First-principles data

formula  symmetry  case  theory  remark  result  measured
VS2  P63/mmc  -  LDA (VWN)  -  DOS within ~0.4 eV of EF 0.712 states/eV per atom; maximum atom-resolved spin moment 0.000 μB  -
SrHgSi  P63/mmc  +1.6% uniaxial strain along [0001]  PBEsol  -  elastic strain energy 1.086 meV atom⁻¹  -
Cs2IrO6Rb  Fm-3m  -  HSE06  -  computed smallest valence-to-conduction band gap at the same k-point 1.530 eV  -
CdCN2  I-42d  -  HISS  -  volume per atom 17 Å^3/atom  CdCN2 (R-3m): volume = 13.10 Å³/atom (diffraction)
CdO6TeTi  P312  -  MS0  -  E_f -1.9 eV per atom  -
AlGa2N2P  P3m1  -1% biaxial strain in the (11-20) plane  r2SCAN  -  DOS within ~0.2 eV of EF 0.052 states/eV per atom; intraband plasma frequency ωp (isotropic average) 1.562 eV; direction-averaged ρλ 100.4 10⁻¹⁶ Ω m²; elastic strain energy 2.648 meV atom⁻¹; mean in-plane stress σ∥ (positive = tensile) -3.139 GPa  -
In7N2P4As  R3m  -  PBEsol  -  E_f 0.0 eV per atom  -
Al2MgO6Ti  R3  -  PBEsol  without LO-TO splitting  highest Γ-point phonon frequency 708 1/cm  -